DFT results

| Formula | Symmetry | Case | Method | Remark | Result | expt. |
|---|---|---|---|---|---|---|
| S5Se3SnTaZr2 | #156 | - | PBE+D3(BJ) | - | formation energy per atom -0.98 eV/atom | - |
| Mg3CdHg4O8 | Pm | - | DFT-PBEsol | doubtful: the gap is so narrow that the bands may be inverted | orientationally averaged effective hole mass (harmonic average) 2.699 m₀ | - |
| MoNbSi4 | #65 | - | DFT-PBEsol | - | cell volume per atom 13.9 Å³ per atom | - |
| β-O2Pt | - | +2.4% (001) biaxial strain | HSE06@PBE | - | calculated band-gap energy 1.51 eV | O2Pt (P-3m1): band gap 1.3 eV (film, optical) |
| CoNi3SiV3 | Pm | - | DFT-PBEsol | - | formation energy per atom -0.27 eV/atom | - |
| Cl3K2Na | #164 | -2.4% (0001) biaxial strain | DFT-PBE | - | calculated band-gap energy 5.04 eV | - |
| AlInO3 | #167 | - | DFT-PBE | - | elastic constant C33 284.3 GPa; elastic constant C44 83.85 GPa; Poisson's ratio (Voigt–Reuss–Hill average) 0.324; longitudinal wave velocity of the polycrystalline aggregate 6.718 km/s; isotropic aggregate VS 3.425 km/s; elastic Debye temperature θD 525.4 K | - |
| O2Sc2Te | #139 | - | PW91 | doubtful: the gap is so narrow that the bands may be crossed or inverted | calculated band-gap energy 0.13 eV | - |
| GeO2Pb | #129 | - | DFT (LDA) | - | cell volume per atom 16.1 Å³ per atom | - |
| fluorite-type PtGa2 | Fm-3m | - | DFT-PBEsol | - | cell volume per atom 17.3 Å³ per atom | volume 17.21 Å³/atom (diffraction) |
| Al2IrNb | #119 | - | DFT-r2SCAN | - | formation energy per atom -0.54 eV/atom | - |
| hexagonal B2Re | - | - | DFT-PBEsol | - | calculated band-gap energy 0.00 eV | - |
| CuAu-ordered In0.5Ga0.5Sb | #115 | -1.2% axial strain in the [100] direction | DFT-PBE | without LO-TO splitting | top zone-centre optical mode 202 cm^-1 | - |
| CNTaTi | #123 | - | PET-MAD-S 1.6 (machine-learned potential) | - | elastic constant C44 135.5 GPa; Poisson's ratio (Voigt–Reuss–Hill average) 0.231; longitudinal wave velocity of the polycrystalline aggregate 6.944 km/s; isotropic aggregate VS 4.110 km/s; elastic Debye temperature θD 621.2 K | - |
| Zn6Se3TeS2 | P2 | - | HSE06@PBE | - | calculated direct band gap 1.245 eV | - |
| PSeV2 | #187 | - | PET-OMat-S (machine-learned potential) | - | bulk modulus B 136 GPa | - |